First-principles data

At the PBE+D3(BJ) level, a sheet of In3TeSeS (Cm) (1 layer) (remark: doubtful) shows a mh* (harmonic average over directions) of 0.276 m_e.

According to r²SCAN, CsICl2(10-10) surface (R-3m, #166) (7.2 Å film) has an average nearest-neighbor distance of 2.797 Å, a slab thickness between the outermost nuclei of 5.535 Å and a closest atom–atom distance of 2.471 Å.

At the HSE06@PBE level, a sheet of BiSbTe3 (R3m) (3 layers) (remark: doubtful) shows an ionisation energy of 4.86 eV.

At the SevenNet-l3i5 (machine-learned potential) level, the titanium tin oxide TiSn3O8 (P3m1, #156) shows an E_f of -1.68 eV/atom.

At the r²SCAN level, intermetallic Ag2CuSn(010) surface (P21/m, #11) (7.0 Å film) shows a density of states N(E) averaged over approximately EF ± 0.2 eV of 0.354 states/eV per atom.

According to DFT-LDA, the manganese cobalt phosphide MnCoP (P-62m, #189) (remark: doubtful: the average over energy may be far from the value at the Fermi level itself, and can even change the other way) has a density of states N(E) averaged over approximately EF ± 0.4 eV of 0.804 states/eV per atom and a spin polarization near EF of -18.20 %.

At the vdW-DF-cx level, the (100) surface of AgSi4 (Fmmm) (7.4 Å film) (remark: doubtful) shows a DOS at EF of 0.235 states/eV per atom.

At the DFT-LDA level, the (110) surface of SiO2 (I-4) (12.5 Å film) shows an ionisation energy of 8.38 eV. In the lab, SiO2 (amorphous) shows an ionisation energy of 9.4 eV.

At the GGA-PBE level, a neutral vacancy on the C sublattice (V_C) in potassium palladium carbide K2PdC2 (P-3m1, #164) (30-atom cell) shows a total magnetization of the cell of 1.999 Bohr magnetons.

At the GGA-PBE level, the (101) surface of Ni2TlSe2 (I4/mmm) (11.0 Å film) shows a calculated band gap of 0.00 eV. When bulk Ni2TlSe2 (I4/mmm) is measured, the band gap is 0 eV (a metal, no gap).

At the PET-OMat-S (machine-learned potential) level, a (010)-oriented surface of indium antimonide InSb (Pmmn, #59) (6.0 Å film) shows an E_surf of 0.20 J m-2.

At the SevenNet-0 (machine-learned potential) level, Al12P9Sb2As (Cm, #8) shows an E_f of -0.53 eV/atom.